[HSEsol] PdRb₂I₄Br₂ (I4/mmm): calculated min. direct gap = 0.56 eV, crystallographic density D_x = 4.83 g/cc, energy relative to the most stable decomposition products = 47 meV per atom
[DFT-r2SCAN] Zn₅Li₆O₈ (P1): net spin moment = 0.00 μB/atom
[PBEsol+U+V (U and V by linear response)] rhodochrosite (MnCO₃) (R3̄c): maximum atomic moment m_max within PBEsol+U+V = 4.31 μB
[DFT-PBE] PbF₂ (P3̄m1): calculated band gap = 4.12 eV; vs measured: PbF2 (Fm-3m): band gap = 5.84 eV (298 K, reflectance)
[DFT-HSE06] ScAu₃Cl₆ (C2/m): calculated band gap = 3.02 eV
[DFT-r2SCAN] Sr2InTaO6 (I4/m): net spin moment = 0.00 μB/atom
[PBE+U] Sr2FeRuO6 (C2/m): net spin moment = 0.00 μB/atom
[DFT-PBE] half-Heusler SnPtTh: ΔH_f = -1.06 eV per atom
[r2SCAN+U] MnCsBr₃ (P6₃/mmc): V/N = 33.7 A^3/atom; vs measured: volume = 32.76 Å³/atom (diffraction)
[r2SCAN+rVV10] Be₁₃Sb (Fm3̄c): crystallographic density D_x = 2.94 g/cc, energy relative to the most stable decomposition products = 186 meV per atom, atomization energy per atom = 3.62 eV per atom, total density of states (TDOS) at E_F = 0.15 per eV per atom; vs measured: density = 3 g/cm³ (NaZn13 type, directly measured density)
[DFT-r2SCAN] SrEuS2 (R-3m): V/N = 26.6 A^3/atom
[DFT-r2SCAN] Cd3ZnTe2Se2 (P21): crystallographic density D_x = 5.64 g/cc, energy relative to the most stable decomposition products = 27 meV per atom, atomization energy per atom = 2.45 eV per atom